Crystal  Space group  Case  Theory  Remark  Result  lab value
BeHg₃Te₂S₂  Cmm2  -  hybrid DFT (HSE06)  doubtful: the cell and its end members may not have kept one structure  ΔE_mix vs. P-43m BeHg₃Te₄ and P-43m BeHg₃S₄ 33.31 meV atom⁻¹  -
HgPb2Cl4  C2/m  -  DFT (r2SCAN)  -  direction-averaged hole mass m_h (harmonic mean) 0.646 mₑ  -
Ti₃VC₂Ge₂  P3m1  -  DFT (r2SCAN)  -  lattice constant a 3.059 Å; c 12.71 Å; D_calc 5.865 g/cm³; average nearest-neighbour interatomic distance 2.241 Å  -
SnTeS₄  P2/m  -  r²SCAN+rVV10  -  frequency of the lowest Γ-point optical mode (negative values denote imaginary frequencies) 54.97 cm-1  -
Sr2Au3Ge  R-3m  -0.75% biaxial strain in the (0001) plane  r²SCAN-L  -  mean density of states in a window of roughly ±0.2 eV centred on E_F 0.424 states/eV per atom; strain energy 1.338 meV atom⁻¹; ⟨σ_∥⟩ (tension positive) -0.933 GPa  -
GaBNP  P3m1  pressure: 6 GPa  hybrid DFT (HSE06)  -  calculated E_g 1.58 eV  -
BaMg₂P₂O₈  P-3  cell parameters taken from SrMg₂P₂O₈  hybrid DFT (HSE06)  -  calculated minimum direct band gap 6.820 eV  -
TiVMoTe₆  Cm  -  rVV10  -  formation energy per atom -0.31 eV atom⁻¹  -
Sr₃ZnCuO₅  Imm2  -  vdW-DF2  -  mean density of states in a window of roughly ±0.4 eV centred on E_F 0.086 states/eV per atom  -
Hf₄AlN₂Te  P-6m2  -  DFT (r2SCAN)  -  mean density of states in a window of roughly ±0.2 eV centred on E_F 0.369 states/eV per atom  -
ordered Ba₀.₈Sr₀.₂Te  R-3m  under uniaxial strain of +1.2% in the [0001] direction  SevenNet-0 (machine-learned potential)  without LO-TO splitting  top zone-centre optical mode 107 cm-1  -
Nb₅MoC₃N₃  P3m1  -  hybrid DFT (HSE06)  -  mean density of states in a window of roughly ±0.4 eV centred on E_F 0.291 states/eV per atom  -
Ga₂PN  P4/mmm  (001) biaxial strain, ε_∥ = +2.4%, ε_⊥ = 0  hybrid DFT (HSE06)  -  frequency of the lowest Γ-point optical mode (negative values denote imaginary frequencies) -288.4 cm-1  -
fluorite-type strontium chloride  Fm-3m  -  DFT (LDA)  -  calculated E_g 4.85 eV  band gap 7.5 eV (Cl K and L2)
PtSeO₄  I-4  cell parameters taken from PtSO₄  DFT (r2SCAN)  -  average nearest-neighbour interatomic distance 1.728 Å; Se-site bond length averaged over the 4 nearest neighbours 1.675 Å  -
Ag2ZnSiTe4  I-4  -  PET-OMat-S (machine-learned potential)  -  elastic stiffness constant C44 21.88 GPa; Poisson's ratio (Voigt–Reuss–Hill average) 0.330; longitudinal wave velocity of the polycrystalline aggregate 3.356 km/s; S-wave velocity of the polycrystalline material 1.691 km/s; Debye temperature from elastic constants 180.2 K  -